Simulation summary

BeB2S4 in I-4 | HSE06 hybrid DFT | volume 14.0 Å³ per atom
CuFe4AlS8 in R3m | r2SCAN meta-GGA | density 3.86 g/cm³ | energy above competing phases 59 meV/atom | cohesive energy 4.17 eV/atom | states at Fermi level 0.30 per eV per atom
Fe3AlTe2 in P6_3/mmc | r2SCAN meta-GGA | density 6.02 g/cm³ | energy above competing phases 143 meV/atom | cohesive energy 3.80 eV/atom | states at Fermi level 0.65 per eV per atom
Zn2SiO4-I | r2SCAN meta-GGA | magnetic moment 0.00 μB per atom
Mn2PdAl2B2 in Cmmm, j: 0.95, double counting: fixed, bands: r2scan, kelvin: 600 | r2SCAN+DMFT at 600 K with J = 0.95 eV and a fixed double counting, paramagnetic, with an assumed rate for phonons | paramagnet's resistivity at 600 K by DMFT 136 μΩ cm
LaGa6 (100) surface in P4/mmm | r2SCAN meta-GGA | surface energy 0.75 J/m²
In4Se5 in C2, temperature: 600, bands: hse06, carriers: electrons, doping: 19 | phonons at Γ and the response to a field (r2SCAN+rVV10) | static permittivity, as AMSET was given it 20.4 | polar phonon's effective energy 14 meV
Sr3Ca6Sn2GeS12 in P3m1, wavelength: 580, thickness: 500, diameter: 5, bias: 0, gap: HSE06, bands: semilocal | AMSET (on r2SCAN's bands) | mobility of electrons in the photodiode 93.4 cm²/(V s) | mobility of holes in the photodiode 153.9 cm²/(V s)
Tl8Al6Si6O24ClF in P23 | HSE06 hybrid DFT | calculated band gap 4.72 eV
rutile-type ZrO2 | HSE06 hybrid DFT | calculated band gap 5.21 eV; vs experiment: ZrO2 (P21/c): band gap 5.5 eV
Ga2Al4S9 in Cmc2_1 | r2SCAN meta-GGA | density 2.93 g/cm³ | energy above competing phases 10 meV/atom | cohesive energy 4.20 eV/atom
RuSi in F-43m | HSE06+D3 | electronic permittivity 39.05 | lowest optical vibration at Γ 436 cm⁻¹ | highest vibration at Γ, with the longitudinal shift 474 cm⁻¹
Co2Al9 in P2_1/c | r2SCAN meta-GGA | plasma energy in r2SCAN 3.17 eV | resistivity at 300 K of a square wire 8 nm wide in r2SCAN 41.7 μΩ cm | phonon-limited resistivity at 77 K by Ziman's formula in r2SCAN 2.55 μΩ cm | Drude lifetime of the electrons at 300 K in r2SCAN 17.5 fs | rise of the phonon-limited resistivity with temperature at 300 K in r2SCAN 0.403 % per K | ratio of the highest to the lowest resistivity by direction in r2SCAN 2.73
Sr4GeSiB4O14 in P-4 | HSE06 hybrid DFT | calculated band gap 6.35 eV
NaLa2FeO6 in P2_1/c | r2SCAN+U | magnetic moment 0.00 μB per atom
Na6Cu3Ti2GeO12 in C2/m | HSE06, on the structure from r2SCAN+U, of the electrons alone, at long wavelengths | refractive index 1.967 | birefringence 0.402
Ca2PdH4 in Pnma, (010) surface | r2SCAN meta-GGA | ionization energy 4.03 eV
AgGaGeSe4 in I-4 | r2SCAN+rVV10 | volume 24.8 Å³ per atom
SnGe2N4 in R-3m | DD-RSH-CAM with spin-orbit coupling | calculated excess of the least direct gap over the band gap by DD-RSH-CAM 0.07 eV
Ti2NbHgB4 in P-6m2 | r2SCAN meta-GGA | density 7.87 g/cm³ | energy above competing phases 84 meV/atom | cohesive energy 5.89 eV/atom | states at Fermi level 0.33 per eV per atom
TiO2-II in Pbcn | r2SCAN+rVV10 | bulk modulus 233 GPa; vs experiment: bulk modulus 206 GPa (quasi-hydrostatic compression in a laser-heated diamond anvil cell)
FeSnO3F in Amm2, temperature: 300, grain: 20 | r2SCAN+U | share of the heat-carrying phonons' scattering that is by four-phonon collisions at 300 K by the Boltzmann equation in r2SCAN+U 8.3 % | free path beyond which half of the heat is carried at 300 K by the Boltzmann equation in r2SCAN+U 24.2 nm
Li2ZrAlB8 in P6/mmm | r2SCAN meta-GGA | density 3.27 g/cm³ | energy above competing phases 142 meV/atom | cohesive energy 5.47 eV/atom | states at Fermi level 0.19 per eV per atom
CuGaSeS in I212121 | strained cells' stresses (r2SCAN) | longitudinal modulus, as AMSET was given it 124 GPa